Ti2NbMn3 [P4/mmm, tetragonal], uniaxially strained by -2.25% along [001] | SCAN | V/N 13.2 A^3/atom
Sc4AuNi2Zn [R-3m] | r²SCAN+rVV10 | V/N 17.1 A^3/atom
Li4NiPtSe4 [Cm, monoclinic] | r2SCAN meta-GGA | calculated smallest direct gap 1.084 eV
zircon-type HfSiO4, uniaxially strained by -1.5% along [110] | r2SCAN meta-GGA | cell length a 6.537 Å | length of lattice vector c 5.977 Å | ρ_calc 7.039 g/cm³ | average nearest-neighbor distance 1.702 Å | shortest bond length from Hf to its first coordination sphere 2.098 Å | d_max from Hf to its first coordination shell 2.261 Å [experiment: HfSiO4 (zircon-type tetragonal, I41/amd): a = 6.571, c = 5.972 Å (ceramic, 300 K, X-ray diffraction); unstrained HfSiO4 (tetragonal, I41/amd): density 7 g/cm³ (298 K)]
AlIn5N5As [P-6m2, hexagonal] | vdW-DF-C09 | N(E) within ~0.4 eV of E_F 0.156 states/eV per atom
NaZnAs [P63/mmc, hexagonal] | TASK | electron effective mass 0.12 m0
Pb4SSe2Te [P4mm, tetragonal] | WC (remark: doubtful: it includes the strain energy of another functional's geometry) | enthalpy of formation -0.46 eV/atom
YB6 [Pm-3m], +1% uniaxial strain along [111] | DFT (PBEsol) | V/N 9.7 A^3/atom